Computed values

YZr3N4 (space group Cmmm), neutral N vacancy (next to 2 Y and 4 Zr), 32 atoms per supercell, pure elements as reference; r2SCAN+SOC; formation energy 4.08 eV
Ta2AuAl (space group P4/mmm); DFT (LDA); density of states within about 0.2 eV of the Fermi level 0.533 states/eV per atom; mean Fermi velocity 4.138 10⁵ m/s
CsCl-type ScIr, (110) facet, 6.8 Å thick film; DFT-r2SCAN; theoretical band gap 0.00 eV
Au2Ag3 (space group C2/m), (001) facet, 13.6 Å thick film; DFT-PBEsol; density of states within about 0.2 eV of the Fermi level 0.271 states/eV per atom
tantalum disulfide, Br at the S position in a sheet, 1 in every 24 substituted; r2SCAN+SOC (remark: doubtful: it includes the strain energy of another functional's geometry); substitution energy -0.32 eV
Ga2Al3N5 (space group I-4m2), Pb substituting for Al (site 1 of 2), 1 in 15; DFT-HSE06; theoretical widest gap near the Fermi level 2.291 eV; theoretical gap between filled and empty levels 0.845 eV; net spin moment of the cell 1 μB; largest spin moment on one atom 0.155 μB; vs experiment: Ga2Al3N5 (alloy, P63mc): band gap = 5.0 eV (film, 10 K, band-edge photoluminescence peak)
Mn4AlC2As (space group P-6m2), (11-20) facet, 7.3 Å thick film; DFT (LDA) (remark: doubtful: it includes the strain energy of another functional's geometry); surface energy 2.31 J/m²
lithium peroxide (space group Pnma), (001) facet, 12.3 Å thick film; SevenNet-l3i5 (machine-learned potential); surface energy 0.58 J/m²
AgGeAsO5 (space group C2/c), neutral As vacancy, 32-atom cell; DFT-r2SCAN; mean outward shift of the defect site's first shell of neighbours 0.128 Å; largest shift of a host atom 1.380 Å
Ca9Ag18CdGa17 (space group I4mm); r2SCAN+SOC; density of states within about 0.4 eV of the Fermi level 0.465 states/eV per atom
Mg4IrPtIn2 (space group P-6m2), (11-20) facet, 4.6 Å thick film; DFT-PBEsol; surface energy 0.94 J/m²
BaSr2Ti3O9 (space group P-3m1), Zr at the Ti position (site 1 of 2), 1 in every 6 substituted; PET-MAD-S 1.6 (machine-learned potential); substitution energy -0.45 eV
TaRh2Ga (space group P4/mmm); r2SCAN+D3(BJ)-ATM+SOC; volume 14.4 Å³ per atom
Cd6ZnS2Se5 (space group R3m), neutral Cd vacancy (site 5 of 6), 42 atoms per supercell, pure elements as reference; SevenNet-0 (machine-learned potential); formation energy 3.22 eV
BaBiS2F (space group P4/nmm), (100) surface, 6.3 Å film; DFT-HSE06; theoretical band gap 0.46 eV
Zr2In (space group C2/m), (001) facet, 13.8 Å thick film; r2SCAN+rVV10; density of states within about 0.2 eV of the Fermi level 0.919 states/eV per atom